First-principles data

Within HSE06, TiTeI2 (C2/m) is found to have a net spin moment of 0.00 μB/atom. Within r2SCAN, the barium uranium titanium oxide Ba2UTiO6 (#225) is found to have a ρ of 7.35 g/cm³, a ΔE vs. competing phases of 1 meV atom⁻¹, a cohesive energy of 6.54 eV atom⁻¹ and a density of states at the Fermi energy of 0.24 per eV per atom. Within r2SCAN, Li3YBi2 intermetallic (#122) is found to have a ρ of 5.24 g/cm³, a ΔE vs. competing phases of 100 meV atom⁻¹ and a cohesive energy of 2.95 eV atom⁻¹. Within r2SCAN+D4, gamma-CdO2H2 is found to have a mean atomic volume of 9.9 Å³/atom. Measurements on CdO2H2 (Cm) find a volume of 9.85 Å³/atom (diffraction).